{"compound": "BeZn3Te4", "space_group": "R3m, No. 160", "method": "DFT-PBEsol", "volume [Å^3/atom]": 26.4}
{"compound": "LaAlTa2O8", "space_group": "Imm2, No. 44", "method": "MS1", "computed bandgap energy [eV]": 3.32}
{"compound": "Ag2Au2Al", "space_group": "C2/m", "method": "EAM (force field)", "Debye temperature from elastic constants [K]": 206.6}
{"compound": "NaAgCd4Ga2Se8", "space_group": "Pm, No. 6", "method": "DFT-PBEsol", "volume [Å^3/atom]": 26.8}
{"compound": "LiFeF4", "space_group": "Cmmm", "method": "DFT-PBEsol", "E_form [eV/atom]": -2.40}
{"compound": "AuAl2S3I", "space_group": "Cm, No. 8", "method": "DFT-PBEsol", "remark": "doubtful", "one-third of the trace of the high-frequency dielectric tensor": 6.468, "isotropically averaged refractive index n(λ → ∞)": 2.543}
{"compound": "hafnium oxide", "space_group": "C2/m, No. 12", "method": "PET-OMat-S (machine-learned potential)", "volume [Å^3/atom]": 14.7, "lab value": "HfO2 (P21/c): volume = 11.53 Å³/atom (diffraction)"}
{"compound": "Al3Te2Se", "space_group": "C2/m, No. 12", "method": "DFT (LDA)", "average DOS within approximately ±0.4 eV of the Fermi level [states/eV per atom]": 0.389}